Simulation summary

BaSrTaNbO6 [F-43m, No. 216] by LDA (VWN) -> calculated band gap 0.00 eV
indium gallium sulfide In3GaS4 [Cm, No. 8], +2% (100) biaxial strain, out-of-plane dimension fixed by DFT-LDA -> calculated band gap 0.38 eV
NiAg3O6 [Cmmm], on the lattice of NiCu3O6 by r2SCAN meta-GGA -> calculated band gap 0.00 eV
face-centered cubic Ir, -3% biaxial strain parallel to (110) by HSE06 hybrid DFT -> calculated band gap 0.00 eV [experiment: unstrained Ir (Fm-3m): band gap 0 eV (a metal, no gap)]
PbO2 [Pnma] by LAK -> calculated band gap 0.00 eV [experiment: PbO2 (β, P42/mnm): optical gap 1.7 eV]
calcium chromium iridium germanide CaCrIrGe2 [I-4m2, No. 119] by HSE06 hybrid DFT -> calculated band gap 0.00 eV
GeSnSeTe [P63mc] by GLLB-SC -> calculated band gap 1.04 eV
A15 Mo3Ir by WC -> calculated band gap 0.00 eV [experiment: band gap 0 eV (a metal, no gap)]
PdSiS [Pca21] by GW (G0W0@r²SCAN) -> calculated band gap 1.06 eV
CsGeTaS5 [P-1, No. 2], under an applied pressure of 3 GPa by DFT (PBEsol) -> calculated band gap 0.39 eV [experiment: CsGeTaS5 (triclinic) at ambient pressure: band gap 1.99 eV]
Hf4MoS8Te2 [P3m1, No. 156] by PBEsol+DMFT -> calculated band gap 0.00 eV
In8As7Sb [P-4m2, No. 115], +3.6% (001) biaxial strain, out-of-plane dimension fixed by HSE12 -> calculated band gap 0.00 eV
Pb2La2ZnW2O12 [R-3] by HSE06 hybrid DFT -> calculated band gap 4.09 eV
intermetallic Fe4CoNi15 [P4/mmm, No. 123] by HISS -> calculated band gap 0.00 eV
BeGeN2 [I-42d] by HSE06 hybrid DFT -> calculated band gap 4.49 eV [experiment: BeGeN2 (Pmc21): band gap 4.9 eV (powder, diffuse reflectance)]
KSrGeO3F [P-6m2, No. 187] by HSE06@PBE -> calculated band gap 4.47 eV